Compound; Symmetry; Case; Method; Result; lab value
Ag2CuO2; #71; -; DFT-HSE06; atomic volume 14 Å^3/atom; -
FeF4; #113; -; r2SCAN+U; net spin moment 0.0 μB/atom; -
CeGa6; #125; -; DFT-r2SCAN; formation energy -0.4 eV per atom; -
La2InGe2; #127; -; DFT-r2SCAN; formation energy -0.9 eV per atom; -
Hf2BTe; P63/mmc; -; r2SCAN+rVV10; formation energy -0.9 eV per atom; -
NaMoO2; R-3m; no spin; DFT-r2SCAN; "volumetric mass density 6.10 g/cm³; cohesive energy 4.91 eV per atom; N(EF) 0.261 per eV per atom"; -
KCl3; Pm-3n; -; DFT-r2SCAN; "volumetric mass density 2.62 g/cm³; cohesive energy 2.10 eV per atom; N(EF) 0.39 per eV per atom"; -
NbRh2Zn; Fm-3m; -; DFT-r2SCAN; formation energy -0.5 eV per atom; -
CoMnS2; #26; -; r2SCAN+rVV10; "volumetric mass density 3.82 g/cm³; signed distance to the hull of all other phases (positive above) 24 meV per atom; cohesive energy 4.43 eV per atom"; -
SmMoO4Cl; #12; -; DFT-r2SCAN; formation energy -2.7 eV per atom; -
TiMo2H6; #71; -; DFT-r2SCAN; "volumetric mass density 6.41 g/cm³; signed distance to the hull of all other phases (positive above) 36 meV per atom; cohesive energy 3.47 eV per atom; N(EF) 0.45 per eV per atom"; -
olivine FePO4; Pnma; -; r2SCAN+U; "largest atomic magnetic moment 3.97 μ_B; μ_0M_s 0.00 T; energetic preference for ferromagnetism over the lowest-lying alternative ordering -56.3 meV per magnetic atom"; ordered moment = 4.15 μB (for Fe, at 2 K, by neutron diffraction, on a powder)
CrFe2GaGe2; #65; -; DFT-r2SCAN; "volumetric mass density 6.91 g/cm³; signed distance to the hull of all other phases (positive above) 63 meV per atom; cohesive energy 3.92 eV per atom; N(EF) 0.32 per eV per atom"; -
LiF·2H2O; #33; -; DFT-r2SCAN; "volumetric mass density 1.48 g/cm³; signed distance to the hull of all other phases (positive above) 37 meV per atom; cohesive energy 3.72 eV per atom"; -
FeGa2S4; I-42m; -; r2SCAN+rVV10; "modulus of rigidity 30 GPa; E-modulus 76 GPa"; -
Ag3FeSc3RhO9; #156; -; r2SCAN+U; "largest atomic magnetic moment 3.74 μ_B; μ_0M_s 0.00 T; energetic preference for ferromagnetism over the lowest-lying alternative ordering -271 meV per magnetic atom"; -
CsFeTiO4; Cc; -; DFT-r2SCAN; atomic volume 19 Å^3/atom; -
LiAs2O3Cl; #183; -; DFT-HSE06; computed minimum direct band gap 5.64 eV; -
YRh3Si2; P6/mmm; -; DFT-r2SCAN; formation energy -1.1 eV per atom; -
HgGaCl4; #2; -; DFT-HSE06; computed minimum direct band gap 3.83 eV; -
MgOsSi (001); #62; -; DFT-r2SCAN; E_surf 1.7 J m-2; -
(NS2)(AsF6); #12; -; r2SCAN+D4; formation energy -1.5 eV per atom; (NS2)(AsF6) (phase not stated): formation enthalpy = -1413.8 kJ/mol, or -1.4653 eV/atom (298 K, fluorine reaction calorimetry)
ZrVFe4Sn2; #123; -; DFT (LDA); atomic volume 13 Å^3/atom; -
Ba3Sn2O5(OH)4; #2; -; r2SCAN+rVV10; atomic volume 12 Å^3/atom; -